Calculated properties

HfNi4Cd (F-43m)
functional: r2SCAN+rVV10
volume: 13.0 Å3/atom

La₂TaNbO₈ (P2)
functional: HSE
a: 5.299 Å
b lattice parameter: 5.711 Å
c: 5.467 Å
crystal density: 6.865 g cm⁻³
average nearest-neighbour interatomic distance: 1.993 Å
angle between the a and c axes of the conventional cell: 96.44 deg

MgSn₄S₂Te₃ (I4/mmm)
functional: GGA-PBEsol
remark: without LO-TO splitting
highest-frequency Γ mode without LO–TO splitting: 190 1/cm

Sc₃PtAu₂ (P4/mmm)
functional: GGA-PBEsol
volume: 18.4 Å3/atom

pyrophyllite dehydroxylate (Al₂Si₄O₁₁)
functional: SevenNet-l3i5+D3(BJ) (machine-learned potential)
formation energy: -2.86 eV atom⁻¹

W₂B₃ (Imm2), biaxial ε∥ = +0.5%, (100) plane
functional: r²SCAN
maximum first-shell W–neighbour separation r_max: 2.420 Å
lattice strain perpendicular to the (100) planes: -0.265 %

SnMn4Se2Te3 (I-4m2)
functional: GGA-PBEsol
calculated band gap: 0.00 eV

Al4InP2Sb3 (Imm2), +1.5% uniaxial strain along [001]
functional: r²SCAN
calculated band gap: 1.07 eV

MgVBr₆ (R3̄), biaxial ε∥ = -1.5%, (0001) plane
functional: r²SCAN
volume: 25.9 Å3/atom

TiWNi2Al4 (Pmm2)
functional: r2SCAN-L
formation energy: -0.30 eV atom⁻¹

A15 Ta₃Sn, +1% strain applied along the [111] axis
functional: PET-OMat-S (machine-learned potential)
volume: 18.9 Å3/atom
expt.: unstrained Ta3Sn (Pm-3n): volume 18.36 Å³/atom (diffraction)

WPd₂Pt (I4/mmm)
functional: MACE-MPA-0 (machine-learned potential)
frequency of the lowest Γ-point optical mode (negative values denote imaginary frequencies): 84.20 1/cm